First-principles data

DFT-PBE gives a Mn dopant on a Li site (MnLi) in ferroelectric TaLiO₃ (1 in 8) an a of 5.230 Å, a length of lattice vector c of 13.95 Å, an average distance from the impurity site to the 6 nearest atoms of 2.225 Å and an atomic volume change ΔΩ/Ω0 of 1.594 %.

PBE+D3 gives the (101̄0) surface of trigonal MgZn₅O₆ (magnesium zinc oxide) (P31m) (4.9 Å film) a VBM depth below vacuum of 6.22 eV.

PET-OMat-S (machine-learned potential) gives trigonal Ga₅AlN₆ (gallium aluminum nitride) (P31m) an atomic volume of 11.6 Å³ per atom.

rSCAN predicts that an ultrathin sheet of rhombohedral NbSTe (R3m) (1 layer) (remark: doubtful) has a WF of 5.05 eV.

HSE06+D3(BJ) gives a S dopant on a N site (SN) (site 1 of 4) in alpha-Si₃N₄ (P31c) (1 in 16) a calculated largest energy gap near the Fermi level of 4.064 eV, a calculated energy of the lowest unoccupied state relative to the highest occupied state of 0.603 eV, a net spin magnetization integrated over the cell of 0.997 μB and a maximum spin magnetic moment on a single atom of 0.124 μB. As measured, undoped Si3N4 (P31c) has an optical gap of 5.6 eV (powder, diffuse reflectance edge).

DFT-PBEsol gives zinc-blende SiGe a B0 of 82 GPa.

DFT-PBE predicts that the (010) surface of orthorhombic Ag₂PdO₂ (silver palladium oxide) (Immm) (6.8 Å film) has a WF of 5.01 eV.

DFT (r2SCAN) predicts that the (001) surface of orthorhombic SrNiO₂ (strontium nickel oxide) (Cmcm) (7.4 Å film) (remark: doubtful: it includes the strain energy of another functional's geometry) has a surface energy σ of 0.90 J/m².